Computed values

TaPd (space group P4/nmm), -1.5% biaxial strain in the (001) plane by EAM (force field) (remark: doubtful: it relaxed to a cell whose proportions differ from the given one's by over 8%) -> volume 17 Å³/atom
KSePS (space group Cc) by PET-OMat-S (machine-learned potential) -> volume 32 Å³/atom
CsRbCd2P2 (space group P4mm), +0.8% (001) biaxial strain by rev-vdW-DF2 -> volume 29 Å³/atom
La6Te4SO (space group C2/m), 4 GPa by HSE06 -> volume 27 Å³/atom
Pt2CuGa (space group I4/mmm) by r2SCAN -> volume 14 Å³/atom
Ba3Rh6Zn2Cd (space group C2/m) by HSE06 -> volume 24 Å³/atom
antifluorite distrontium silicide by r2SCAN -> volume 37 Å³/atom; vs experiment: Sr2Si (Pnma): volume 33.35 Å³/atom (diffraction)
Al4Sb3As (space group P-43m) by PET-OMat-S+D3(BJ) (machine-learned potential) -> volume 27 Å³/atom
ScTi5 (space group P-62m) by HSE03 -> volume 18 Å³/atom
MgMoN2 (space group P63/mmc), +1% uniaxial strain along [0001] by PET-OMat-S (machine-learned potential) -> volume 10 Å³/atom; vs experiment: unstrained MgMoN2 (P63/mmc): volume 9.68 Å³/atom (298 K, diffraction)
Hf2AlSi2 (space group Immm), -1.6% (010) biaxial strain by r2SCAN -> volume 16 Å³/atom
Al4PAs2Sb (space group P-4m2) by GFN1-xTB (tight binding) -> volume 22 Å³/atom
PdCuZn (space group I4mm) by AM05 -> volume 13 Å³/atom
KAgTe (space group P-62m) by SevenNet-l3i5 (machine-learned potential) -> volume 29 Å³/atom
Nb5Pt (space group Cmmm) by r2SCAN -> volume 17 Å³/atom
InAsS (space group P21/m) by vdW-DF2 (remark: doubtful: it relaxed to a cell whose proportions differ from the given one's by over 8%) -> volume 27 Å³/atom
Mo3Ta2NbC6 (space group P-3m1) by r2SCAN -> volume 11 Å³/atom
Mg2Zn3O5 (space group I-4m2), at 3 GPa by rigid-ion Morse (force field) -> volume 12 Å³/atom
rock-salt titanium nitride, +1% (001) biaxial strain by r2SCAN -> volume 10 Å³/atom; vs experiment: unstrained TiN (Fm-3m): volume 9.49 Å³/atom (diffraction)
CsKLi2ZrSe4 (space group P2) by r2SCAN -> volume 31 Å³/atom
AgBi3S6 (space group P-1) by r2SCAN -> volume 25 Å³/atom
InAlSb2 (space group R3m) by PBEsol -> volume 32 Å³/atom
Cd2Zn3Te5 (space group I-4m2) by r²SCAN+D3(BJ) -> volume 31 Å³/atom
PtGe2 (space group Fm-3m) by MACE-MPA-0 (machine-learned potential) -> volume 19 Å³/atom; vs experiment: PtGe2 (Pnnm): volume 17.39 Å³/atom (diffraction)